DFT results

With DFT-PBEsol, we obtain for ordered Sn₀.₅Si₀.₅O₂ (No. 4) (remark: doubtful) a hole mass (harmonic mean over directions) of 4.828 m_e.

Calculations on B2 NiZn with DFT-PBE yield a density of states within about 0.2 eV of the Fermi level of 0.598 states/eV per atom and a mean Fermi velocity of 4.437 10⁵ m/s.

Calculations on ordered MgTe₀.₂₅Se₀.₇₅ (No. 160) with RPBE yield a formation energy of -1.15 eV/atom.

With MACE-MPA-0 (machine-learned potential), we obtain for CeCoSi (No. 129) a volume of 18.3 Å³/atom.

Calculations on Mo with DFT (r2SCAN) yield a volume of 15.7 Å³/atom. As measured, Mo (Im-3m) has a volume of 15.59 Å³/atom (diffraction).

With MACE-MPA-0 (machine-learned potential), we obtain for Sr₂NbSnO₆ (No. 83) a bulk modulus of 125 GPa.

With MS2, we obtain for TiSiO₄ (No. 150) (remark: doubtful: it includes the strain energy of another functional's geometry) a formation energy of -2.82 eV/atom.

With PW91, we obtain for BaAg₂O₂ (No. 141) (+1% biaxial strain parallel to (110), zero out-of-plane strain) (remark: doubtful: the differences between the cells may be largely numerical noise or rounding) a mean electron effective mass of 0.75 m_e.

With DFT-PBE, we obtain for In₄PN₃ (No. 215) a shear modulus (Hill average) of 41.13 GPa, a Young's modulus (Hill average) of 108.1 GPa, an elastic constant C11 of 131.5 GPa, an elastic constant C12 of 79.95 GPa, an elastic constant C44 of 56.26 GPa and a Poisson's ratio (Hill average) of 0.314.

Calculations on TaNbC2 (R-3m) (at 6 GPa) with DFT-PBE yield a lowest optical phonon at the zone centre (negative if imaginary) of 107.6 cm⁻¹.

Calculations on VNBr (No. 65) (pressure: 6 GPa) with revPBE yield a volume of 15.0 Å³/atom.

With revPBE+D3, we obtain for GaAlNAs (No. 156) ((0001)-plane biaxial strain: -1%) a density of states within about 0.2 eV of the Fermi level of 0.105 states/eV per atom.

With DFT-PBEsol, we obtain for Hf₂Ti₆CN₃ (No. 12) (under uniaxial strain of -4.5% in the [100] direction) a density of states within about 0.4 eV of the Fermi level of 0.555 states/eV per atom, an energy relative to the unstrained cell of 19.14 meV/atom and a uniaxial stress, positive in tension of -10.38 GPa.

With DFT-PBEsol, we obtain for Hg2SSe (P-4m2) (-0.5% uniaxial strain along [001]) a mean transverse strain of 0.219 %.

Calculations on sinoite (Si₂N₂O) with GLLB-SC yield a mean electron effective mass of 0.48 m_e.

Calculations on NbWAl10 (P312) with DFT-PBE (remark: doubtful) yield a density of states within about 0.4 eV of the Fermi level of 0.298 states/eV per atom.